Computed values

According to DFT-PBE, NaLiNb2O6 (R3) (at 3 GPa) has a dilatation ΔV/V of -2.956 %. At the DFT-PBE level, the potassium copper vanadium selenide KCu2VSe4 (Ama2) (-3% biaxial strain in the (100) plane) shows an a-axis lattice constant of 7.926 Å, a unit-cell edge length b of 18.34 Å, a c-axis length of 5.454 Å, a volumetric mass density of 4.466 g/cm^3, a ⟨d_NN⟩ of 2.468 Å and a min. Se–1NN distance of 2.293 Å. Measurements on KCu2VSe4 (Ama2) find a = 7.58, b = 18.484, c = 5.565 Å (293 K, diffraction, on the paper's own axes). At the PBE+D3(BJ) level, TaNbSe2Te2 (P-6m2) shows an a-axis lattice constant of 3.505 Å, a c-axis length of 13.08 Å, a volumetric mass density of 8.199 g/cm^3 and a ⟨d_NN⟩ of 2.692 Å. According to vdW-DF-cx, GaN (P-6m2) has an electronic density of states near the Fermi level (within about 0.2 eV) of 0.286 states/eV per atom and an average Fermi velocity of 4.899 10⁵ m/s. According to DFT-PBE, LuInGaAlO6 (Cm) (+1.2% uniaxial strain along [010]) has a m_e* of 0.29 m0. At the GFN1-xTB (tight binding) level, In3P2As (I-4m2) shows a bulk modulus of 62 GPa. According to r2SCAN+D3(BJ), the mercury fluoride HgF (I4/mmm) has a V/N of 18.0 Å³ per atom. As measured, HgF (I4/mmm) has a volume of 18.25 Å³/atom (diffraction). At the DFT (r2SCAN) level, InAl2AsP2 (Cm) shows a volumetric mass density of 3.703 g/cm^3, a ⟨d_NN⟩ of 2.408 Å, an a-axis lattice constant of 13.28 Å, a unit-cell edge length b of 4.014 Å, a c-axis length of 5.682 Å and a lattice parameter β (conventional cell) of 115.2 °. At the MACE-MPA-0 (machine-learned potential) level, the gallium aluminum indium oxide GaAl2InO6 (Cm) (-1% biaxial strain in the (001) plane) shows a V/N of 10.8 Å³ per atom. According to r2SCAN+rVV10, the zirconium molybdenum nitride ZrMoN2 (P3m1) has a theoretical band gap of 0.00 eV. According to rSCAN, a sheet of Bi2Sb2SeTe5 (remark: doubtful) has an electron affinity of 4.22 eV. At the hybrid DFT (HSE06) level, CsLuTi2O6 (Amm2) shows a theoretical E_g (direct) of 4.528 eV. According to DFT-PBE, Cu3SbSe4 (R3m) (at 4.5 GPa) has an a-axis lattice constant of 3.878 Å, a c-axis length of 40.39 Å, a volumetric mass density of 5.949 g/cm^3, a ⟨d_NN⟩ of 2.383 Å, a min. Se–1NN distance of 2.308 Å and a maximum distance from Se to its first-shell neighbors of 2.382 Å. When Cu3SbSe4 (I-42m) at ambient pressure is measured, the density is 6 g/cm³ (298 K, pycnometric). At the AM05 level, KTiSe2 (R3m) (-3% biaxial strain in the (0001) plane) shows a theoretical band gap of 0.00 eV. At the DFT-PBEsol level, K2MgF2Cl2 (I4/mmm) shows a V/N of 23.0 Å³ per atom. At the hybrid DFT (HSE06) level, β-SiBr4 (-0.75% uniaxial strain along [001]) shows a theoretical E_g (direct) of 5.392 eV.